First-principles data

CsSiH3 (P21/m) / HSE06 hybrid DFT / calculated band gap 2.80 eV
TlCl2Br (Cm), at a pressure of 3 GPa / rVV10 / calculated lowest direct bandgap 1.262 eV
CaSnSSe (Pmm2) / PET-MAD-S 1.6 (machine-learned potential) (remark: without LO-TO splitting) / maximum zone-center phonon frequency (no LO-TO splitting) 187 1/cm
BaSrCu4 (P6/mmm) / WC / average volume per atom 22.2 Å^3/atom
Lu2S2O6ClF (Pm) / DFT (PBEsol) / bulk modulus B 46 GPa
HfCoPt2 (P4/mmm) / optB88-vdW / net magnetization 0.20 μ_B/atom
Cs2NaLiMn2Te4 (C222) / PBEsol+SOC (remark: not the ground state) / max. atomic spin moment ms 4.272 μB / magnitude of the largest atomic orbital magnetic moment 0.037 μB
Hf2MnFeRu4 (I4/mmm) / r2SCAN meta-GGA / net magnetization 0.95 μ_B/atom
HfV5 (P-3m1) / AM05 / electronic density of states near the Fermi level (within about 0.2 eV) 1.556 states/eV per atom
MgCdZn2S4 (I-42m) / r2SCAN meta-GGA / calculated lowest direct bandgap 2.615 eV
MnPd2In (Fm-3m), +0.75% biaxial strain in the (001) plane / r2SCAN meta-GGA / electronic density of states near the Fermi level (within about 0.2 eV) 0.410 states/eV per atom / average electron speed at the Fermi level 8.558 10⁵ m/s / spin polarisation in the vicinity of the Fermi level -17.73 % / max. atomic spin moment ms 4.314 μB / energy relative to the unstrained structure 0.227 meV atom⁻¹ / average in-plane normal stress (+ tensile, − compressive) 0.365 GPa [expt.: unstrained MnPd2In (Fm-3m): ordered moment = 4.3 μB (for Mn, by neutron diffraction)]
VWSe2Te2 (P3m1) / rVV10 / lowest zone-center optical phonon frequency (negative if imaginary) 20.42 1/cm
PtSi2 (Fm-3m) / GAM / electronic density of states near the Fermi level (within about 0.2 eV) 0.280 states/eV per atom / average electron speed at the Fermi level 6.777 10⁵ m/s
IrCu2Al3 (P-3m1) / DFT (PBEsol) / heat of formation -0.48 eV/atom
CaSF (C2/m) / HSE06 hybrid DFT / lowest zone-center optical phonon frequency (negative if imaginary) 89.88 1/cm
In2GaAlP4 (P3m1), at a pressure of 4 GPa / HSE06 hybrid DFT / average volume per atom 22.0 Å^3/atom